First-principles data

Experiment gives V5Si3 (I4/mcm) a volume of 13.21 Å³/atom (diffraction). Calculations on V5Si3 (P63/mcm) with GGA-PBE (remark: doubtful) yield a volume of 13.3 Å^3/atom. Calculations on GeNi$_{4}$Si (P-6m2, hexagonal) with GGA-PBE yield an electronic density of states near the Fermi level (within about 0.2 eV) of 0.575 states/eV per atom. With MACE-MPA-0 (machine-learned potential), we obtain for SrPbTi2O6 (Pmm2) a volume of 14.1 Å^3/atom. In experiments on unstrained Al2Se4Zn (I-4), the band gap is 3.52 eV (13 K, optical energy gap). With r²SCAN, we obtain for defect chalcopyrite Al$_{2}$Se$_{4}$Zn (-3% uniaxial strain parallel to [001]) a calculated minimum vertical band gap of 2.793 eV. With vdW-DF-C09, we obtain for NiSi$_{8}$Ti$_{3}$ (Pm-3m, cubic) (remark: without LO-TO splitting) a highest optical phonon frequency at Γ of 420 cm^-1. Calculations on MoSeTe (P6$_{3}$mc, hexagonal) (under biaxial strain of +1% in the (0001) plane) with PBE+D3(BJ) (remark: doubtful) yield a static dielectric constant ε$_{0}$ of 17.6. Experimentally, Sr2Mn2O5 (Pbam) has an ordered moment of 3.44 μB (for Mn, at 20 K, by neutron diffraction, on a powder). With GGA-PBEsol, we obtain for Sr2Mn2O5 (P4/mmm) (started as Cmmm) (remark: not the ground state) an electronic density of states near the Fermi level (within about 0.2 eV) of 0.123 states/eV per atom, a spin polarisation in the vicinity of the Fermi level of 40.25 %, a highest spin moment of any atom of 3.192 μ_B and a total energy with respect to the Pbam structure of 18.12 meV/atom. As measured, LaLuO3 (Pnma) has an optical gap of 5.6 eV (at an unstated temperature, on a single crystal). Calculations on LaLuO$_{3}$ (P3m1, trigonal) with HSEsol yield a calculated minimum vertical band gap of 5.323 eV. Calculations on AlO$_{4}$Ta (I-4m2, tetragonal) (under biaxial strain of -2% in the (001) plane) with r²SCAN yield an E$_{strained}$ − E$_{unstrained}$ of 11.82 meV/atom and a mean biaxial stress (tension positive) of -7.971 GPa. Calculations on Au$_{3}$NaSe$_{2}$ (P-3m1, trigonal) with MACE-MPA-0 (machine-learned potential) (remark: without LO-TO splitting) yield a highest optical phonon frequency at Γ of 230 cm^-1. Calculations on S$_{7}$SeSn$_{2}$Zr$_{2}$ (P3m1, trigonal) (under 0.5 GPa pressure) with r2SCAN+rVV10 yield a volume of 23.0 Å^3/atom. With optB88-vdW, we obtain for α-Zr (remark: without LO-TO splitting) a highest optical phonon frequency at Γ of 159 cm^-1. Calculations on InSn (P6$_{3}$/mmc, hexagonal) (under biaxial strain of +1% in the (11-20) plane) with MACE-MPA-0 (machine-learned potential) yield an E$_{strained}$ − E$_{unstrained}$ of 0.238 meV/atom and a mean biaxial stress (tension positive) of 0.111 GPa. With rev-vdW-DF2, we obtain for S$_{8}$SnTaW$_{2}$ (Pmm2, orthorhombic) an electronic density of states near the Fermi level (within about 0.4 eV) of 0.349 states/eV per atom. With GLLB-SC, we obtain for F$_{8}$Mg$_{3}$Zn (Cmmm, orthorhombic) a calculated minimum vertical band gap of 10.09 eV. Calculations on AlN$_{3}$Ti$_{2}$ (C2/m, monoclinic) with HSEsol yield a calculated bandgap of 0.00 eV. Calculations on InN$_{5}$Sc$_{2}$Y$_{2}$ (Cm, monoclinic) with MACE-MPA-0 (machine-learned potential) yield a relative energy E$_{rel}$ (reference: C2/m ordering) of -6.988 meV/atom. Calculations on LaScSi2O7 (C2) (at 16 GPa) with GGA-PBEsol yield a first-shell La bond distance (max.) of 2.456 Å and a ΔV/V of -12.20 %. With SevenNet-l3i5 (machine-learned potential), we obtain for Al$_{4}$Ni$_{3}$ (C2/m, monoclinic) an E$_{f}$ of -0.48 eV atom⁻¹. Experiment gives Hf (P63/mmc) a volume of 22.35 Å³/atom (diffraction). Calculations on face-centered cubic Hf with GGA-PBE yield a volume of 22.5 Å^3/atom. Calculations on Au$_{2}$Li$_{7}$N$_{3}$ (R-3m, rhombohedral) with PBE+D3 yield a calculated minimum vertical band gap of 0.647 eV. Calculations on GeSi3 (R3m) (at 1 GPa) with HSE06@PBE yield a calculated bandgap of 1.08 eV. Calculations on GeBiSbTe₄ (R3m, rhombohedral) (uniaxial strain ∥ [11̄00]: -1.2%) with rev-vdW-DF2 yield an E$_{strained}$ − E$_{unstrained}$ of 0.745 meV/atom and a σ$_{uniaxial}$ (tensile > 0) of -0.614 GPa. Calculations on SnVN2 (R-3m) with GGA-PBEsol yield a volume of 11.8 Å^3/atom.